crystal & symmetry & case & theory & remark & result & expt. \\
\hline
In$_2$Sb$_7$ & P$\bar{3}$1m & - & HSE06 & doubtful: it includes the strain energy of another functional's geometry & enthalpy of formation 0.24 eV atom⁻¹ & - \\
Al$_2$PdIr$_2$MnTi$_2$ & P$\bar{4}$m2 & - & LDA & - & density of states within about 0.2 eV of the Fermi energy 0.332 states/eV per atom & - \\
Hg2SeTe & P-4m2 & P-4m2 order with 67% unlike pairs & r2SCAN & - & unit-cell edge length a 4.526 angstrom; unit-cell parameter c 12.72 angstrom; ρ$_{calc}$ 7.744 g/cc; average distance from each atom to its closest neighbor 2.740 angstrom & - \\
WMoSSe3 & P21/m & - & MS2 & - & computed bandgap energy 0.98 eV & - \\
In$_2$ZnNi$_9$ & P4/mmm & - & PET-OMat-S (machine-learned potential) & - & bulk modulus B$_0$ 161 GPa & - \\
Ga$_2$ScY$_3$Se$_6$ & Cm & +1.6% biaxial strain in the (100) plane, other dimensions held & r2SCAN & - & density of states within about 0.4 eV of the Fermi energy 0.469 states/eV per atom; energy relative to the unstrained structure 4.714 meV per atom; average in-plane stress (tensile positive) 1.899 GPa & - \\
NbV5 & Cmmm & - & PBEsol & without LO-TO splitting & maximum zone-center phonon frequency (no LO-TO splitting) 274 1/cm & - \\
Al$_2$In$_4$Sb$_3$As$_3$ & P$\bar{4}$m2 & - & r2SCAN & - & unit-cell edge length a 4.380 angstrom; unit-cell parameter c 18.61 angstrom; ρ$_{calc}$ 5.130 g/cc; average distance from each atom to its closest neighbor 2.644 angstrom; shortest center-to-vertex distance in the Sb coordination polyhedron 2.662 angstrom; longest Sb–neighbour distance in the first coordination sphere 2.795 angstrom & - \\
sodium chloride & - & +0.75% biaxial strain in the (110) plane & LDA & - & volume 20.9 Å³ per atom & unstrained NaCl (Fm-3m): volume = 22.43 Å³/atom (298 K, diffraction) \\
Hf2Al & I4/mmm & - & HSE06 & - & computed bandgap energy 0.00 eV & - \\
PtSn4-type Sn$_4$Ir & - & +2% uniaxial strain along [001], other dimensions held & r2SCAN & doubtful & density of states within about 0.2 eV of the Fermi energy 0.386 states/eV per atom; energy relative to the unstrained structure 4.336 meV per atom & - \\
CaCu2Se2 & P-3m1 & on the lattice of CaCu2S2 & HSE06 & - & computed lowest direct bandgap 2.318 eV; hole effective mass (harmonic mean over directions) 0.316 m_e & - \\
zinc tantalate & C2 & - & r2SCAN & doubtful & effective mass of electrons 1.43 m_e & - \\
NbYSe$_4$ & C2/c & - & PBEsol & - & volume 23.9 Å³ per atom & - \\
CdO & Fm-3m & - & r2SCAN & - & volume 13.0 Å³ per atom & volume = 12.94 Å³/atom (diffraction) \\
Ga$_2$TeSe$_4$ & I4/m & +1% uniaxial strain along [001] & HSE06 & - & volume 27.2 Å³ per atom & - \\
In$_2$NbZr$_3$C$_2$ & P3m1 & - & SevenNet-l3i5 (machine-learned potential) & - & enthalpy of formation -0.66 eV atom⁻¹ & - \\
Au$_3$Ta & I4/mmm & - & r2SCAN & - & density of states within about 0.2 eV of the Fermi energy 0.360 states/eV per atom; Fermi-surface average of v$_F$ 5.709 10⁵ m/s; Hill-averaged shear modulus G$_H$ 51.98 GPa; aggregate Young's modulus Y (VRH) 143.5 GPa; elastic stiffness c11 254.6 GPa; elastic stiffness c12 151.6 GPa & - \\
Ga$_2$Ti$_6$O & Fm$\bar{3}$m & - & optB88-vdW & - & volume 14.9 Å³ per atom & - \\
Bi$_2$SnCaO$_8$ & Cmm2 & - & r2SCAN & - & relative energy vs. Cmmm ordering 8.287 meV per atom & - \\
V$_3$CrP$_4$ & Pm & +2% biaxial strain in the (001) plane, other dimensions held & vdW-DF-cx & - & computed bandgap energy 0.00 eV & - \\
Cu$_2$Nb$_5$ & I4/mmm & - & r2SCAN & - & density of states within about 0.2 eV of the Fermi energy 0.912 states/eV per atom & - \\
diniobium carbide & P$\bar{3}$m1 & +1.2% shear strain between [1-100] and [11-20] & PBEsol+DMFT & - & largest persistent d-electron local moment in the paramagnet 0.045 μ_B; largest unscreened (instantaneous) d-shell local moment 1.681 μ_B; quasiparticle mass renormalisation 1.078 & - \\
NiPdCo$_6$ & Pmm2 & - & LDA (VWN) & - & magnetic moment per atom 1.35 μ_B/atom & - \\
MgSc2SiO6 & R-3 & - & LDA & doubtful & hole effective mass (harmonic mean over directions) 2.340 m_e & - \\
GaRh$_2$YGe & P4/nmm & on the lattice of YRh2GaSi & MACE-MPA-0 (machine-learned potential) & - & bulk modulus B$_0$ 149 GPa & - \\
Sr3WO6 & Fm-3m & at 3 GPa & mBJ & - & effective mass of electrons 1.03 m_e & - \\
C$_{12}$H$_4$Sb$_2$Se$_2$ & P$\bar{1}$ & - & rVV10 & - & enthalpy of formation 0.38 eV atom⁻¹ & - \\
InPd$_6$V & P4/mmm & - & r2SCAN & - & elastic stiffness c13 140.5 GPa; elastic stiffness c33 217.8 GPa; elastic stiffness c44 87.46 GPa; highest spin moment of any atom 1.514 μ_B; polycrystalline Poisson's ratio ν (Hill average) 0.331; longitudinal acoustic velocity (polycrystalline average) 4.842 km s⁻¹ & - \\
Y$_3$LaSi$_4$ & Cm & Cm order with 39% unlike pairs & HSE06 & - & density of states within about 0.4 eV of the Fermi energy 0.501 states/eV per atom & - \\
InLuSr$_2$Te$_4$ & P2/m & at 3 GPa & r2SCAN & - & unit-cell edge length a 7.619 angstrom; b-axis length 4.486 angstrom; unit-cell parameter c 8.038 angstrom; ρ$_{calc}$ 6.224 g/cc; average distance from each atom to its closest neighbor 3.109 angstrom; shortest center-to-vertex distance in the In coordination polyhedron 3.174 angstrom & - \\
Sb$_3$Te$_3$O & P6$_3$/m & on the lattice of Sb3Se3O & r2SCAN & - & average distance from each atom to its closest neighbor 2.466 angstrom; ⟨d$_{NN}$⟩ (Te site, 6-fold coordination) 3.082 angstrom & - \\